DFT results

| Crystal | Space group | Case | Theory | Result | measured |
|---|---|---|---|---|---|
| titanium molybdenum nitride TiMoN | P3m1 | - | PET-OMat-S (machine-learned potential) | bulk modulus 224 GPa | - |
| ZrRe2 | P63/mmc | - | GGA-PBEsol | density of states within about 0.4 eV of the Fermi level 0.936 states/eV per atom | - |
| Ti | - | (0001) film, about 9 Å thick | GGA-PBE | density of states within about 0.2 eV of the Fermi level 1.736 states/eV per atom | - |
| ordered Mg$_{0.5}$Zn$_{0.5}$O | P4/mmm | neutral V$_{\mathrm{O}}$ defect (next to 4 Mg and 2 Zn), vs. pure elements, 32 atoms/cell | GGA-PBEsol | formation energy 5.6 eV | - |
| (11$\bar{2}$0)-oriented WZ indium(III) arsenide surface | - | thickness t = 4.4 Å | PBE+D3(BJ) | ionization energy 5.2 eV | InAs (F-43m): ionisation energy = 5.31 eV (photothreshold) |
| monoclinic lithium aluminum selenide (LiAlSe2) | Cm, #8 | - | GGA-PBE | calculated band gap 0.7 eV | LiAlSe2 (Pna21): band gap = 3.6 eV (powder, optical band gap) |
| ordered Mg$_{0.75}$Zn$_{0.25}$F$_2$ | Immm | - | vdW-DF-cx | calculated band gap 5.6 eV | - |
| Bi$_2$Sb$_2$SeTe$_5$ | P2/m | sheet, 1-layer | PBE+D3(BJ) | calculated smallest direct gap 1.022 eV | - |